Calculated properties

At the LDA level, ordered BaZr0.5Ti0.5O3 (P4/mmm) ([110] axis strained uniaxially by -1%) shows a volume of 13 Å³/atom.
At the PET-OMat-S (machine-learned potential) level, hercynite (FeAl2O4) (+0.75% (001) biaxial strain) shows a volume of 10 Å³/atom. In the lab, unstrained FeAl2O4 (Fd-3m) shows a volume of 9.69 Å³/atom (diffraction).
At the MACE-MPA-0 (machine-learned potential) level, La3Au3As4 (I-43d) shows a volume of 24 Å³/atom.
According to PBEsol, TaCu (P-6m2) has a volume of 15 Å³/atom.
According to PET-OMat-S (machine-learned potential), HfTaFe4 (P6_3mc) (+1.5% (0001) biaxial strain) has a volume of 14 Å³/atom.
According to PBEsol, Co5AgNi4 (P3m1) has a volume of 11 Å³/atom.
According to RPBE, Si3P4 (P6_3/m) (under an applied pressure of 4 GPa) has a volume of 21 Å³/atom.
At the PET-OMAD-S (machine-learned potential) level, NbSiC2 (R3m) ([1-100] axis strained uniaxially by +1.5%) shows a volume of 12 Å³/atom.
At the GFN1-xTB (tight binding) level, Al4PAs2Sb (Pm) (-1.5% biaxial strain in the (010) plane) shows a volume of 22 Å³/atom.
At the MACE-MPA-0 (machine-learned potential) level, TaGe (P6_3/mmc) shows a volume of 22 Å³/atom.
At the CHGNet 0.3.0 (machine-learned potential) level, cubic NaNbO3 shows a volume of 13 Å³/atom. Measurements on NaNbO3 (Pm-3m) find a volume of 12.24 Å³/atom (diffraction).
At the rigid-ion Morse (force field) level, Ca4ZnO5 (I4/mmm) ([001] axis strained uniaxially by +0.8%) shows a volume of 13 Å³/atom.
At the PET-MAD-S 1.6 (machine-learned potential) level, HgZnTe2 (P63mc) shows a volume of 32 Å³/atom.
According to PET-OMat-S (machine-learned potential), TaNb2C3 (C2/m) (Immm ordered phase) has a volume of 11 Å³/atom.
At the PBE level, Zr3WRu2Si3 (Amm2) (-1.5% biaxial strain in the (001) plane) shows a volume of 16 Å³/atom.
At the PBEsol level, NiAs-type PtBi (under an applied pressure of 4.5 GPa) shows a volume of 22 Å³/atom. In experiments on PtBi (P63/mmc) at ambient pressure, the volume is 22.13 Å³/atom (diffraction).
At the PBE+D3(BJ) level, BiTe (R-3m) shows a volume of 32 Å³/atom. When BiTe (P-3m1) is measured, the volume is 33.94 Å³/atom (diffraction).
According to PBE, orthorhombic MgSiN2 (Pna21) has a volume of 11 Å³/atom.
At the PET-OMat-S (machine-learned potential) level, Li2CuW2O8 (P-1) shows a volume of 11 Å³/atom. Experiment gives it a volume of 10.64 Å³/atom (diffraction).
At the EAM (force field) level, FePt2Ni (P4/mmm) (under an applied pressure of 4.5 GPa) shows a volume of 12 Å³/atom.
At the rSCAN level, ordered PbHf0.5Ti0.5O3 (Pmm2) shows a volume of 13 Å³/atom.
At the MACE-MPA-0 (machine-learned potential) level, Zr2Si3C5 (R3m) shows a volume of 13 Å³/atom.
At the rigid-ion Morse (force field) level, ordered Ba0.5Ca0.5ZrO3 (Cmcm) shows a volume of 14 Å³/atom.
According to r²SCAN, LiZnAuSn (F-43m) (under an applied pressure of 1.5 GPa) has a volume of 17 Å³/atom.
At the LDA level, ordered CdSe0.5Te0.5 (R-3m) shows a volume of 24 Å³/atom.
According to PBE, CsTiCl3 (P6_3/mmc) (-1.5% (0001) biaxial strain) has a volume of 28 Å³/atom.
At the MACE-MPA-0 (machine-learned potential) level, Ga6N5P (Cm) ([010] axis strained uniaxially by +3%) shows a volume of 13 Å³/atom.
At the r²SCAN level, HfSn2GeO8 (Pmmm) shows a volume of 12 Å³/atom.
At the PET-OMat-S (machine-learned potential) level, AuCl (P63/mmc) shows a volume of 32 Å³/atom.
According to SevenNet-l3i5 (machine-learned potential), LiBS2 (P3m1) ([0001] axis strained uniaxially by +1%) has a volume of 15 Å³/atom.
At the PET-MAD-S 1.6 (machine-learned potential) level, CdZnO2 (R3m) (+1.5% biaxial strain in the (10-10) plane) shows a volume of 14 Å³/atom.
According to EAM (force field), TaCoAl10 (R-3) has a volume of 16 Å³/atom.